Calculations on lead(II) zirconate in Amm2 (-2.4% biaxial strain in the (001) plane) with DFT (PBEsol) yield a calculated minimum direct energy gap of 2.876 eV.
Calculations on AlFe2B2 MAB phase (+0.8% biaxial strain in the (001) plane) with MACE-MPA-0 (machine-learned potential) yield an E(ε) − E(0) of 1.419 meV/atom and a direction-averaged in-plane stress σip (positive for tension) of 3.211 GPa.
Calculations on W2SeTe3 in P-6m2 (P3m1 order with 15% unlike pairs) with HSEsol yield a calculated E_gap of 0.6 eV.
As measured, CrN (Pnma) has a bulk modulus of 262 GPa (powder, 295 K, synchrotron XRD in a diamond-anvil cell). With r2SCAN meta-GGA, we obtain for chromium(III) nitride in I4/mmm a bulk modulus of 270 GPa.
Calculations on Heusler InCu2Lu with DFT (PBEsol) yield a D(E) averaged from about 0.2 eV below to about 0.2 eV above EF of 0.331 states/eV per atom and a mean Fermi speed of 7.043 10⁵ m/s.
With DFT (PBE), we obtain for CrTiN2 in P4/mmm (-3% uniaxial strain along [001]) a D(E) averaged from about 0.2 eV below to about 0.2 eV above EF of 0.347 states/eV per atom, a mean Fermi speed of 5.240 10⁵ m/s, a degree of spin polarisation around EF of -10.72 %, a largest atomic spin magnetic moment of 2.257 μB, an E(ε) − E(0) of 17.47 meV/atom and a stress along the uniaxial loading direction (positive for tension) of -20.31 GPa.
Calculations on SiGe in Cm with DFT (PBEsol) yield a shear modulus (VRH average) of 56.62 GPa and an E_Hill of 137.9 GPa.
Experiment gives unstrained Ag (Fm-3m) a volume of 17.05 Å³/atom (293 K, diffraction). With rVV10, we obtain for metallic silver in C2/m (-2.4% biaxial strain in the (001) plane) an average volume per atom of 18 A^3/atom.